At the LDA level, Ge2SnSi3N8 in C2 (remark: doubtful) shows a hole mass (harmonic mean over directions) of 1.289 m_e.
At the r2SCAN level, η2-AlCu shows a density of states within about 0.4 eV of the Fermi level of 0.207 states/eV per atom.
According to PBE, the (111) surface plane of cubic cesium hexaiodostannate in Fm-3m, No. 225 (7.0 Å slab) has an ionization energy of 5.8 eV. When Cs2SnI6 (Fm-3m) is measured, the ionisation energy is 5.94 eV (powder, 300 K, UPS).
According to PBEsol, tetragonal InAl3As4 in I4/mmm, No. 139 has a lattice constant a of 5.374 Å, a lattice constant c of 10.73 Å, a density of 5.310 g/cm³, a mean distance to the nearest neighbour of 2.635 Å and a shortest distance between two atoms of 2.554 Å.
According to SevenNet-l3i5 (machine-learned potential), the (010) surface plane of orthorhombic Cd3SeTe2 in Imm2, No. 44 (6.7 Å slab) has a surface energy of 0.2 J/m2.
At the PBEsol level, cubic Al4AsP3 in P-43m, No. 215 (remark: doubtful) shows a mean electronic relative permittivity of 8.588 and a long-wavelength refractive index (mean over directions) of 2.931.
At the PBE level, the (11-20) surface plane of rhombohedral ZnSiBi2 in R3m, No. 160 (6.8 Å slab) shows a density of states within about 0.2 eV of the Fermi level of 0.520 states/eV per atom.
At the PBEsol level, the (0001) surface plane of trigonal CaMg2Bi2 in P-3m1, No. 164 (7.6 Å slab) shows an electron affinity of 3.2 eV.
According to r2SCAN, a germanium-for-bismuth substitution (Ge_Bi) (4-fold site) in orthorhombic CaBi2O4 in Imma, No. 74 (sublattice concentration 1/8) has a lattice constant a of 6.639 Å, a lattice constant b of 7.150 Å, a lattice constant c of 9.677 Å, a mean distance from the doped site to its 4 nearest neighbours of 1.802 Å and a change in volume per atom of -3.769 %.
At the PBEsol level, a neutral V vacancy in ZrVP in Pnma (24-atom cell, from the pure elements) shows a defect formation energy of 2.1 eV.
At the WC level, the (110) surface plane of cubic NbNiSi in F-43m, No. 216 (8.0 Å slab) (remark: doubtful) shows a work function of 4.5 eV.
At the PET-OMat-S (machine-learned potential) level, orthorhombic Cs3VCr2F12 in Amm2, No. 38 shows a volume of 19 Å³/atom.
At the SCAN level, hexagonal Sc6GaTe2 in P-62m, No. 189 shows a density of states within about 0.4 eV of the Fermi level of 0.990 states/eV per atom.
According to PBE, tetragonal Ru2GaAl in P4/mmm, No. 123 has a theoretical band gap of 0.0 eV.
At the PET-OMat-S (machine-learned potential) level, Cu3PtAl12 in Im-3m shows a transverse speed of sound in a polycrystal of 2.040 km/s and an elastic Debye temperature of 279.0 K.
According to r2SCAN, an arsenic-for-antimony substitution (As_Sb) in tetragonal La2Sb in I4/mmm, No. 139 (sublattice concentration 1/10) has a density of states within about 0.4 eV of the Fermi level of 1.007 states/eV per atom.
At the PBE level, a neutral nitrogen monovacancy (V_N) in trigonal NbMoCN in P3m1, No. 156 (pure-element reservoirs, 36-atom supercell) shows a defect formation energy of 2.7 eV.
At the PBEsol level, the (110) surface plane of alpha′-CoFe (9.9 Å slab) shows a surface energy of 2.7 J/m2.
At the PBEsol level, the (11-20) surface plane of trigonal Ga2AlP2Sb in P3m1, No. 156 (8.0 Å slab) shows a mean distance to the nearest neighbour of 2.388 Å, a distance between the film's outermost nuclei of 7.230 Å and a shortest distance between two atoms of 2.325 Å.
According to LAK, an iodine-for-selenium substitution (I_Se) (next to 1 Pt and 2 Sn) in triclinic Sn3PtS6Se2 in P1, No. 1 (sublattice concentration 1/4) (remark: doubtful: it includes the strain energy of another functional's geometry) has a substitution energy of 0.7 eV.
At the PBEsol level, monoclinic Mg2CdZn3O6 in Cm, No. 8 shows an energy of formation of -1.8 eV/atom.
At the PBEsol level, the (110) surface of rock-salt PbSe in Fm-3m (6.6 Å film) (remark: doubtful: it includes the strain energy of another functional's geometry) shows a surface energy of 0.6 J/m2.
According to RPBE, the (010) surface of PdNiGeSi in Pmc21 (11.8 Å film) (remark: doubtful: it includes the strain energy of another functional's geometry) has a surface energy of 1.2 J/m2.
At the PET-MAD-S 1.6 (machine-learned potential) level, a neutral niobium monovacancy (V_Nb) in orthorhombic NbMoS4 in Pmma, No. 51 (pure-element reservoirs, 24-atom supercell) (remark: doubtful: it includes the strain energy of another functional's geometry) shows a defect formation energy of 7.0 eV.